Simulation summary

Task: estimate the DFT-PBEsol result for S₂Te₃Zn₅ [R3m, rhombohedral].
Answer: formation energy -0.50 eV atom⁻¹

Task: estimate the DFT-PBEsol result for lithium tetraselenophosphate [Pmn2₁, orthorhombic] (under 1.5 GPa).
Answer: lowest q = 0 optical phonon frequency ν_opt (minus sign if imaginary) 28.13 cm^-1, relative permittivity ε_r (electronic contribution, averaged over directions) 5.451 and polarization-averaged long-wavelength refractive index 2.335

Task: estimate the DFT-PBEsol result for C₂GaSiTi₄ [P6̄m2, hexagonal].
Answer: atomic volume 13.0 A^3/atom

Task: estimate the DFT-PBEsol result for GaSiTa₂ [R3m, rhombohedral].
Answer: atomic volume 17.1 A^3/atom

Q: What does DFT-PBEsol give for AlPtRuZn [F4̄3m, cubic]?
A: The formation energy is -0.61 eV atom⁻¹.

Q: What does GAM give for Cd2Sn2AsSb3 [C2] (+1.5% uniaxial strain along [100])?
A: The lowest q = 0 optical phonon frequency ν_opt (minus sign if imaginary) is 38.67 cm^-1.

Task: estimate the PBEsol+DMFT result for HfN₃TiV [Imm2, orthorhombic].
Answer: highest long-lived on-site d-electron moment in the paramagnetic (PM) phase 1.598 Bohr magnetons, largest instantaneous d-shell magnetic moment 2.252 Bohr magnetons and effective mass enhancement 3.609

Q: What does DFT-PBEsol give for ScZrV2P2 [I4mm]?
A: The formation energy is -1.19 eV atom⁻¹.

Q: What does hybrid DFT (HSE06) give for Br₅ClN₂Y₄ [Cm, monoclinic]?
A: The formation energy is -2.13 eV atom⁻¹.

Task: estimate the DFT-PBEsol result for PSiSr [P4/nmm, tetragonal] (remark: without LO-TO splitting).
Answer: highest phonon wavenumber at q = 0 (without LO–TO splitting) 517 cm^-1

Task: estimate the DFT-PBEsol result for AgO₄VZn [I4̄, tetragonal] (under biaxial strain of +1.6% in the (100) plane, other dimensions fixed).
Answer: energy relative to the unstrained structure 3.325 meV per atom and mean in-plane normal stress in the tension-positive convention 2.165 GPa

Task: estimate the DFT-PBEsol result for Cd₄SSe₂Te [P2/m, monoclinic].
Answer: formation energy -0.41 eV atom⁻¹

Task: estimate the B1WC result for Al₂As₂InSb [Pm, monoclinic] (with the lattice vectors of GaAl₂As₂Sb).
Answer: calculated min. direct gap 1.164 eV

Task: estimate the r²SCAN+rVV10 result for Cu₂MgTe₄Zr [I4̄2m, tetragonal].
Answer: calculated min. direct gap 0.896 eV

Q: What does DFT (r2SCAN) give for TaB4 [P63/mmc]?
A: The formation energy is -0.25 eV atom⁻¹.

Q: What does hybrid DFT (HSE06) give for Sc3Pt2Ga [P4/mmm]?
A: The D(E) averaged from about 0.2 eV below to about 0.2 eV above E_F is 0.343 states/eV per atom, the arithmetic mean of the Voigt and Reuss shear moduli is 52.85 GPa, the Young's modulus E in the Hill approximation is 138.6 GPa, the elastic stiffness coefficient c11 is 173.3 GPa, the elastic stiffness coefficient c12 is 129.1 GPa and the elastic stiffness coefficient c13 is 76.90 GPa.

Q: What does DFT-PBEsol give for bcc molybdenum?
A: The D(E) averaged from about 0.2 eV below to about 0.2 eV above E_F is 0.617 states/eV per atom, the avg. Fermi velocity v_F is 8.032 10⁵ m/s, the Drude ħω_p (rms average over x, y and z) is 8.859 eV and the directionally averaged resistivity–mean free path product is 5.838 10⁻¹⁶ Ω m².
Experiment gives it a plasma energy of 7.46 eV (Drude fit by eye to infrared optical constants). Experiment gives Mo (Im-3m) a product of resistivity and mean free path of 6.2 10⁻¹⁶ Ω m² (film, 295 K, by Fuchs' model, Fuchs-Sondheimer fit of resistivity against thickness).

Task: estimate the HISS result for Mg₄Se₃Te [Pm3̄m, cubic] (biaxial ε_∥ = -1%, (111) plane).
Answer: lowest q = 0 optical phonon frequency ν_opt (minus sign if imaginary) 62.24 cm^-1

Task: estimate the hybrid DFT (HSE06) result for CdP₄Zn [Pc, monoclinic] (applied [010]–[001] shear of +4.5%).
Answer: calculated band gap 2.08 eV

Q: What does DFT (r2SCAN) give for Al₂As₄Ca₃ [C2/c, monoclinic] (biaxial ε_∥ = -1.2%, (010) plane)?
A: The lowest q = 0 optical phonon frequency ν_opt (minus sign if imaginary) is 81.41 cm^-1.

Q: What does DFT-PBEsol give for NiRh₅ [P4/mmm, tetragonal] (uniaxial strain ε = +1% along [001])?
A: The calculated band gap is 0.00 eV.

Task: estimate the PET-OMAD-S (machine-learned potential) result for rock-salt cesium bromide [Fm3̄m, cubic].
Answer: arithmetic mean of the Voigt and Reuss shear moduli 5.51 GPa, Young's modulus E in the Hill approximation 14.35 GPa, elastic stiffness coefficient c11 28.59 GPa, elastic stiffness coefficient c12 3.80 GPa, elastic stiffness coefficient c44 2.98 GPa and ω_max(Γ) of the simulation cell 73.06 cm^-1
In the lab, CsBr (Pm-3m) shows a Young's modulus of 22.4 GPa (polycrystal, 293 K, Hill average computed from single-crystal elastic constants). In the lab, CsBr (cubic, Pm-3m) shows a shear modulus of 8.8 GPa (polycrystal, 293 K).

Task: estimate the DFT-PBEsol result for AuRuVZn [F4̄3m, cubic].
Answer: D(E) averaged from about 0.2 eV below to about 0.2 eV above E_F 1.129 states/eV per atom, avg. Fermi velocity v_F 2.340 10⁵ m/s, spin polarization ratio near the Fermi energy 36.61 % and largest atomic spin magnetic moment 1.156 Bohr magnetons

Task: estimate the MS1 result for Ba₂ORbSb [P4/mmm, tetragonal].
Answer: formation energy -1.51 eV atom⁻¹